PBE predicts that ordered W$_{0.75}$Mo$_{0.25}$Te$_2$ (space group P$\bar{6}$m2, no. 187) (under uniaxial strain of -1.2% in the [11$\bar{2}$0] direction) has a directionally averaged hole effective mass (harmonic mean) of 0.523 m_0. EAM (force field) predicts that β-nickel monoaluminide (-3% (110) biaxial strain) has a cell volume per atom of 10.9 A^3/atom. In the lab, unstrained NiAl (Pm-3m) shows a volume of 11.96 Å³/atom (diffraction). HSE06@PBE gives ordered Mg$_{0.5}$Zn$_{0.5}$O (space group Cmmm, no. 65) (+1.6% biaxial (001) strain at constant perpendicular cell length) a calculated minimum direct band gap of 3.600 eV. As measured, Mg0.5Zn0.5O (alloy, P63mc) has a band gap of 4.5 eV (film). PBE predicts that ordered W$_{0.125}$Mo$_{0.875}$N (space group Cm, no. 8) (at a pressure of 3 GPa) has a calculated bandgap energy of 0.00 eV.